According to G0W0+BSE, rhombohedral ordered Ge$_{1.5}$Si$_{1.5}$N$_{4}$ in R3 (+3% [0001] uniaxial strain) has a refractive index at 589 nm with excitons of 2.197. At the HSE06 level, Hf2NiCu3AlGa in P3m1 shows a theoretical band gap of 0.00 eV. According to PET-MAD-S 1.6 (machine-learned potential), tetragonal AgHfMgNb in P4mm has a volume of 19.3 Å³ per atom. At the AM05+SOC level, hexagonal Fe$_{3}$InSn$_{2}$ in P6/mmm (remark: not the ground state) shows a magnetic moment of 0.87 μB per atom. According to PET-OMat-S (machine-learned potential), rhombohedral Co$_{2}$CrGaO$_{6}$ in R3 has a shear modulus (Hill average) of 114.7 GPa, a Young's modulus (Hill average) of 288.4 GPa, an elastic constant C11 of 353.4 GPa, an elastic constant C12 of 130.6 GPa, an elastic constant C13 of 131.0 GPa and an elastic constant C33 of 297.5 GPa. According to LDA, cubic FeGa in Pm-3m (at the lattice parameters of AgGa) has a magnetic moment of 1.16 μB per atom. At the r²SCAN level, Mg2Cd3S4Se in Imm2 (on the lattice of Mg2Zn3S4Se) shows an electron effective mass of 0.23 electron masses. At the optPBE-vdW level, Ba2Zn7Cd in P-4m2 shows a formation energy of -0.25 eV per atom. At the r²SCAN level, TaPd3 in Pmmn shows a formation energy of -0.48 eV per atom. Experimentally, TaPd3 (I4/mmm) has a formation enthalpy of -144.4 kJ/mol (direct synthesis calorimetry at 1473 K). According to PBEsol, beta1-Cu3Al in Fm-3m (+1% uniaxial strain along [111], other dimensions held) has a theoretical band gap of 0.00 eV. At the PBEsol level, tetragonal Se$_{4}$SnZn$_{2}$ in I-42m shows a shear modulus (Hill average) of 21.23 GPa, a Young's modulus (Hill average) of 53.18 GPa, an elastic constant C11 of 50.64 GPa, an elastic constant C12 of 24.52 GPa and an elastic constant C13 of 28.82 GPa. At the HSE06 level, trigonal InO$_{3}$Sn in P-31m ((0001) plane strained biaxially by -0.8%) shows a theoretical smallest direct gap of 2.537 eV and a median energy of the optical transitions of 7.824 eV. According to r²SCAN, PdPt3In4 in Im-3m (-0.75% uniaxial strain along [110]) has a volume of 17.6 Å³ per atom. At the HSE06 level, triclinic Cs$_{2}$PbSe$_{6}$Sn in P1 ((001) plane strained biaxially by +1%) (remark: doubtful: it relaxed to a cell whose proportions differ from the given one's by over 8%) shows a volume of 38.4 Å³ per atom. At the HSE03 level, monoclinic C$_{5}$H$_{5}$NO$_{3}$S in P2$_{1}$/c (at 1.5 GPa) (remark: doubtful) shows a hole mass (harmonic mean over directions) of 7.064 m_e. At the r²SCAN level, monoclinic C$_{3}$Cr$_{2}$V$_{2}$ in C2/m ((001) plane strained biaxially by +1.5%) shows a longest distance from C to its first shell of neighbours of 2.085 Å and a strain normal to the (001) plane of -0.754 %. According to HISS, double perovskite AlNbO$_{6}$Sr$_{2}$ ((111) plane strained biaxially by +1.5%) has a theoretical band gap of 5.28 eV. At the r²SCAN level, rhombohedral Ge$_{3}$Si$_{10}$Sn in R3m shows a volume of 21.5 Å³ per atom. At the HSE06+D3 level, C18H10Cl2Sb2 in P21/c shows a theoretical smallest direct gap of 3.478 eV. At the WC level, monoclinic MnNaO$_{2}$ in P2/c shows a magnetic moment of 0.00 μB per atom. At the r²SCAN level, orthorhombic Rh$_{3}$Zn in Imm2 ((100) plane strained biaxially by +1.5%) shows a density of states within about 0.2 eV of the Fermi level of 0.720 states/eV per atom, a mean Fermi velocity of 4.126 10⁵ m/s and a mean in-plane stress, positive in tension of 6.385 GPa. According to PBEsol+SOC, rhombohedral InSSc$_{2}$ in R-3m (remark: doubtful: it includes the strain energy of another functional's geometry) has a formation energy of -1.25 eV per atom. According to PBEsol, a 2D slab of SnTe has a hole mass (harmonic mean over directions) of 0.047 m_e. According to r2SCAN+D3(BJ), monoclinic BF$_{2}$ in P2$_{1}$/c (at 0.5 GPa) has a volume of 12.0 Å³ per atom. When BF2 (P21/c) at ambient pressure is measured, the volume is 14.07 Å³/atom (diffraction). At the SCAN0 level, monoclinic AsMg$_{2}$P$_{3}$Sn$_{2}$ in C2 shows a theoretical band gap of 2.82 eV. According to HSE06, orthorhombic Al$_{3}$As$_{3}$B$_{4}$Sb$_{4}$ in Imm2 has a theoretical band gap of 0.00 eV. At the BLYP level, V2AlC in R3m (remark: doubtful: it includes the strain energy of another functional's geometry) shows an energy relative to the P63/mmc structure of 14.27 meV/atom. According to mBEEF, trigonal Mo$_{5}$N$_{3}$W in P3m1 (remark: doubtful: it includes the strain energy of another functional's geometry) has a formation energy of -0.16 eV per atom. At the PET-OMat-S (machine-learned potential) level, tetragonal NbSnTi$_{2}$ in P4$_{2}$/mmc shows a highest zone-centre vibration of the computed cell of 286.4 cm⁻¹. According to AM05, cubic Fe$_{3}$IrN in Pm-3m has a theoretical band gap of 0.00 eV. At the PET-MAD-S 1.6 (machine-learned potential) level, GaCu2BSe4 in Ama2 shows a bulk modulus of 73 GPa. According to HSE06, tetragonal Pd$_{6}$SbTe$_{2}$ in I4mm (at 10 GPa) has a theoretical band gap of 0.00 eV.